Simulation summary

* Zr3PbSnC2 [P2/m], (001) surface: r2SCAN meta-GGA surface energy 0.37 J/m2
* K2NiF4-type Ca2GeO4 [I4/mmm, no. 139], (110) surface: r2SCAN meta-GGA (remark: may be polar) surface energy 2.40 J/m2
* RhAs [Pnma, no. 62]: r2SCAN+rVV10 bulk modulus 179 GPa
* YOF [Pnma, no. 62]: PBE0 volume 12.3 Å³/atom; vs measured: YOF (R-3m): volume 13.10 Å³/atom (diffraction)
* Ba2Cu4ScO3 [I4/mmm, no. 139]: r2SCAN meta-GGA volume 16.6 Å³/atom
* HfMoO4 [P2_1/c, no. 14]: r2SCAN meta-GGA energy of formation -2.88 eV/atom
* MnFe5Al2 [P-4m2, no. 115]: r2SCAN meta-GGA largest atomic moment 2.97 μB, magnetisation 1.75 T, size of the spin polarisation at Fermi level 42 %, lead of parallel spins over the best other order 93 meV per magnetic atom
* Cu(NO3)2 [Fdd2, no. 43], (010) surface: r2SCAN+U+rVV10 surface energy 0.16 J/m2
* K3Ta2As4O12Cl [P-3]: r2SCAN meta-GGA calculated band gap 3.44 eV
* La3Sc2Al2BO12 [I41/acd]: HSE06 hybrid DFT energy of formation -3.37 eV/atom
* GeS2 [I-42d]: r2SCAN meta-GGA density 3.13 g/cm³, energy above competing phases 7 meV/atom, cohesive energy 3.66 eV/atom; vs measured: GeS2 (phase not stated): density 2.94 g/cm³ (287 K), cohesive energy 3.63 eV per atom (heats of formation)
* BaZn3O4 [R-3m, no. 166]: r2SCAN+rVV10 net moment 0.00 μB/atom
* Ca2CrO4 [Pbam, no. 55], (101) surface: r2SCAN meta-GGA surface energy 0.65 J/m2
* YBi6Te5 [P-3m1, no. 164]: r2SCAN+D4 net moment 0.00 μB/atom
* LaNb7O19 [P-6c2, no. 188]: r2SCAN meta-GGA density 5.36 g/cm³, energy above competing phases -2 meV/atom, cohesive energy 6.82 eV/atom
* Y6Nb3C8 [P-31m, no. 162], hydrogen interstitial (H_i): r2SCAN meta-GGA binding energy of one added H atom 1.41 eV, volume that one added H atom takes up -1.3 Å³, change of the cell's net moment with one H atom added -0.90 μB
* MgVPt6 [Fm-3m, no. 225]: r2SCAN meta-GGA net moment 0.08 μB/atom
* CaTe [P6_3/mmc, no. 194], (21-30) surface: r2SCAN+rVV10 surface energy 0.42 J/m2
* CdGaAlSnAs4 [I-4, no. 82], (211) surface: r2SCAN meta-GGA surface energy 0.68 J/m2
* Be2GeSiAs4 [I-4, no. 82]: r2SCAN meta-GGA bulk modulus 72 GPa
* CsPt2In3 [P-3m1]: r2SCAN+rVV10 shear modulus 21 GPa, Young's modulus 55 GPa
* KV15F48 [P-1]: r2SCAN+U density 3.48 g/cm³, energy above competing phases 27 meV/atom
* Ti6GaC3 [P2_1/m, no. 11], Cu at infinite dilution: r2SCAN meta-GGA heat of solution of Cu -0.09 eV, heat of solution of Cu at saturation 0.23 eV, change of volume by one atom of Cu -1.8 Å³, excess of the heat at saturation over that from the element 0.32 eV
* AuGaO2 [P6_3/mmc, no. 194], (21-30) surface: r2SCAN meta-GGA surface energy 1.07 J/m2
* H-type La2Si2O7 [P-1, no. 2]: r2SCAN meta-GGA shear modulus 46 GPa, Young's modulus 117 GPa
* CuSbAs2 [I-42d, no. 122]: r2SCAN+rVV10 net moment 0.00 μB/atom
* Sr7Sn23Sb2O32 [P1, no. 1]: a calculation of effective masses (r2SCAN on HSE06's structure, without spin-orbit coupling) mean hole mass 6.54 mₑ, hole mass in the lightest direction 2.46 mₑ, density-of-states mass of the holes 5.81 mₑ, holes' distance to the next band at their edge 1.40 eV, holes' least distance to the next band, among the states near their edge 1.11 eV, distance from the holes' edge to the other spin's 0.00 eV
* Ba3Nb4O13 [P4/mmm, no. 123], (001) surface: r2SCAN meta-GGA ionization energy 9.52 eV
* NiHg3Pb [R-3m, no. 166]: r2SCAN meta-GGA energy of formation 0.07 eV/atom
* Bi2SnBr2 [R-3m, no. 166]: HSE06+D3 calculated band gap 0.00 eV
* Cu2BeSnTe4 [I-4, no. 82], (213) surface: r2SCAN+rVV10 (remark: may be polar) surface energy 0.56 J/m2
* Na2Th2In2N [P-3m1, no. 164]: r2SCAN+rVV10 volume 27.0 Å³/atom